Calculated properties

evGW@r2SCAN predicts that a v(F)[0] center (next to 1 Al) in Na2MgAlF7 weberite (44-atom supercell) has a theoretical widest gap near the Fermi level of 7.013 eV and a theoretical gap between filled and empty levels of 4.624 eV.

DFT (PBEsol) predicts that a S(O) center (6-fold site) in Li3SbO4 (P2/c, monoclinic) (dopant: S, 4.17%) has a theoretical widest gap near the Fermi level of 2.389 eV and a theoretical gap between filled and empty levels of 2.389 eV.

DSH gives a Fe(Ga) center (next to 1 Ga and 3 Se) in InGa3Te2Se2 (R3m, rhombohedral) (1-in-12 replacement) a theoretical widest gap near the Fermi level of 0.356 eV, a theoretical gap between filled and empty levels of 0.356 eV, a net spin moment of the cell of 5 μB and a largest spin moment on one atom of 3.990 μB.

Experimentally, Al0.25Ga0.75N (alloy) has an optical gap of 4.2 eV (film, nanostructure, 10 K, approximate absorption edge, waveguide layer in GaN quantum dot heterostructure, photoluminescence excitation). DFT-LDA predicts that C substituting for N (site 8 of 8) in Ga3AlN4 (P3m1) (12.5% C) has a theoretical widest gap near the Fermi level of 1.162 eV and a theoretical gap between filled and empty levels of 0.000 eV.

DFT (PBEsol) predicts that Be2Sn2P3As (C2) has a theoretical widest gap near the Fermi level of 0.660 eV and a theoretical gap between filled and empty levels of 0.660 eV.

HSE06 hybrid DFT gives CsTlBr2 (R-3m, rhombohedral) a theoretical widest gap near the Fermi level of 4.121 eV and a theoretical gap between filled and empty levels of 4.121 eV.

HSE06 hybrid DFT gives Pb3SnSe4 (Pmn21) a theoretical widest gap near the Fermi level of 0.600 eV and a theoretical gap between filled and empty levels of 0.600 eV.

HISS predicts that Na2SrSnI6 (R3, rhombohedral) has a theoretical widest gap near the Fermi level of 3.963 eV and a theoretical gap between filled and empty levels of 3.963 eV.

HSE06 hybrid DFT predicts that a Sb(Zn) center in BeZnS2 (Pna21, orthorhombic) (1-in-8 replacement) has a theoretical widest gap near the Fermi level of 1.238 eV, a theoretical gap between filled and empty levels of 1.238 eV, a net spin moment of the cell of 1 μB and a largest spin moment on one atom of 0.336 μB.

HSE06 hybrid DFT predicts that Hg3S2F2 (I213, cubic) has a theoretical widest gap near the Fermi level of 3.173 eV and a theoretical gap between filled and empty levels of 3.173 eV.

HSE06 hybrid DFT gives an As(P)[0] center (site 3 of 5) in InGa7P5As3 (Pm, monoclinic) (32-atom supercell) a theoretical widest gap near the Fermi level of 1.788 eV and a theoretical gap between filled and empty levels of 1.788 eV.

r2SCAN meta-GGA gives a Sb(Se) center (site 2 of 2) in Ca5MnSe6 (C2/m, monoclinic) (1-in-18 replacement) a theoretical widest gap near the Fermi level of 1.027 eV and a theoretical gap between filled and empty levels of 0.262 eV.

HSE06 hybrid DFT gives Cs3Ag2Cl3Br2 (Fmmm, orthorhombic) a theoretical widest gap near the Fermi level of 3.007 eV and a theoretical gap between filled and empty levels of 3.007 eV.

r2SCAN meta-GGA gives a Sn(Sb) center in K2CuSb (Cmcm, orthorhombic) (1-in-8 replacement) a theoretical widest gap near the Fermi level of 0.598 eV and a theoretical gap between filled and empty levels of 0.000 eV.

DFT-LDA predicts that Ca4In8O15N (P1) has a theoretical widest gap near the Fermi level of 0.877 eV and a theoretical gap between filled and empty levels of 0.167 eV.

HSE06 hybrid DFT predicts that a Sr(Ba) center (11-fold site) in Ba2PN3 (P-1, triclinic) (1-in-12 replacement) has a theoretical widest gap near the Fermi level of 2.894 eV and a theoretical gap between filled and empty levels of 2.894 eV.

HSE06 hybrid DFT predicts that Sb substituting for Pb (site 2 of 3) in Pb6STe5 (P-3m1) (1 in 24) has a theoretical widest gap near the Fermi level of 0.951 eV and a theoretical gap between filled and empty levels of 0.000 eV.

M11-L gives TlSbTeO6 (P312, trigonal) a theoretical widest gap near the Fermi level of 1.743 eV and a theoretical gap between filled and empty levels of 1.743 eV.

In experiments on undoped BN (3-layer polytype, R3m), the optical gap is 5.95 eV (8 K, micro-photoluminescence). GW (G₀W₀@r2SCAN) predicts that a neutral H interstitial in r-BN (R3m) (50-atom cell) has a theoretical widest gap near the Fermi level of 3.698 eV and a theoretical gap between filled and empty levels of 0.859 eV.

DD-PBE0 gives an Al(B)[0] center in GaAlBN3 (Cc, monoclinic) (36-atom supercell) a theoretical widest gap near the Fermi level of 5.751 eV and a theoretical gap between filled and empty levels of 5.751 eV.

As measured, undoped SnCl2 (Pnma) has a band gap of 3.9 eV. r2SCAN+rVV10 predicts that a v(Sn)[0] center (6-fold site) in SnCl2 (C2/m, monoclinic) (27-atom supercell) (remark: doubtful) has a theoretical widest gap near the Fermi level of 1.429 eV.

HSE06 hybrid DFT predicts that a Ga(Si) center in orthorhombic BeSiN2 (Pna21, orthorhombic) (1-in-16 replacement) has a theoretical widest gap near the Fermi level of 6.317 eV and a theoretical gap between filled and empty levels of 0.000 eV.

HSE06 hybrid DFT gives Rb2LaBiS4 (P2/m, monoclinic) a theoretical widest gap near the Fermi level of 2.657 eV and a theoretical gap between filled and empty levels of 2.657 eV.

revM11 predicts that a P(Te) center (next to 5 La and 1 Te) in La3NTe3 (C2/m, monoclinic) (dopant: P, 16.7%) has a theoretical widest gap near the Fermi level of 5.341 eV, a theoretical gap between filled and empty levels of 5.341 eV, a net spin moment of the cell of 1 μB and a largest spin moment on one atom of 0.239 μB.